DFT results

Compound  Space group  Case  Theory  Volume [Å³/atom]  observed
Fe2AlB2 MAB phase  -  (100) in-plane biaxial strain of +0.5%  GGA-PBE  9.2  unstrained Fe2AlB2 (Cmmm): volume = 9.28 Å³/atom (diffraction)
RbAuO2  Cmcm  (001) in-plane biaxial strain of +0.8%  GGA-PBEsol  21.8  unstrained RbAuO2 (Cmcm): volume = 20.89 Å³/atom (diffraction)
MgZnW2O8  P2  uniaxially strained by -2.4% along [001]  GGA-PBEsol  10.9  -
PbMg5SeTe5  P3m1  -  MACE-MPA-0 (machine-learned potential)  35.3  -
KBe2BO3F2  R-3c  +1.2% uniaxial strain along [0001]  GGA-PBEsol  12.0  unstrained KBe2BO3F2 (R-3c): volume = 11.75 Å³/atom (291 K, diffraction)
TaAl  Cmmm  -  GGA-PBEsol  16.4  -
RuO4  C2/c  P = 6 GPa  r2SCAN+D3(BJ)  12.1  -
Ru4Co  P-3m1  -  PET-OMat-S (machine-learned potential)  13.3  -
InAlPSb  R3m  (0001) in-plane biaxial strain of -1.2%  GGA-PBEsol  26.6  -
BaCoSnTe4  I-4  -  PET-OMat-S (machine-learned potential)  35.9  -
CaSi2  Fm-3m  -  revPBE  24.6  CaSi2 (P-3m1): volume = 22.25 Å³/atom (diffraction)
Sr2TiNbO6  P4/mmm  uniaxially strained by +2.4% along [110]  r²SCAN  12.8  -
Cu2InGaO4  P2/m  -  WC  12.2  -
TiO2(B)  -  (001) in-plane biaxial strain of +1.5%  DFT-LDA  11.8  unstrained TiO2 (P42/mnm): volume = 10.41 Å³/atom (diffraction)
anticotunnite Na2S  -  -  r²SCAN  21.1  Na2S (Fm-3m): volume = 23.39 Å³/atom (diffraction)
AlInGa2As4  P-4m2  uniaxially strained by -1.5% along [110]  MACE-MPA-0 (machine-learned potential)  25.0  -
B6AsSb5  P3m1  -  SevenNet-0 (machine-learned potential)  17.6  -
AlB5N5P  Cm  -  GFN1-xTB (tight binding)  12.1  -
TaNbO5  Pmn21  (001) in-plane biaxial strain of +1.5%  PET-OMat-S (machine-learned potential)  14.6  -
MgGe2SnO5  P3m1  -  rVV10  15.1  -
fcc Ru  -  -  GGA-PBEsol  13.5  Ru (P63/mmc): volume = 13.57 Å³/atom (diffraction)
AlB7N8  P-6m2  -  PBE+D3(BJ)  9.9  -
Pb5STe4  I4/mmm  P = 0.5 GPa  GGA-PBE  33.5  -
InGaPAs  Cm  +3% biaxial strain in the (001) plane  PET-OMat-S (machine-learned potential)  26.0  -
cristobalite-type BPO4  I-4  -  r²SCAN  10.5  volume = 10.38 Å³/atom (diffraction)
AuAgTe4  P2/c  (100) in-plane biaxial strain of -3%  GGA-PBEsol  25.9  unstrained AuAgTe4 (P2/c): volume = 27.81 Å³/atom (diffraction)
Na3AsS4  P-421c  (100) in-plane biaxial strain of +1.2%  PBE+D3(BJ)  21.2  -
In2Ga2P3As  R3m  (0001) in-plane biaxial strain of -3%  GGA-PBEsol  22.3  -
In3GaSe3S  P3m1  at 2 GPa  rVV10  27.2  -
TaW5N6  Pm  (001) in-plane biaxial strain of +1.6%  GGA-PBE  10.7  -
Fe3Ni5  Pmm2  -0.5% biaxial strain in the (001) plane  PET-OMat-S (machine-learned potential)  11.0  -
Nb2WTiO8  Pm  -  r²SCAN  11.3  -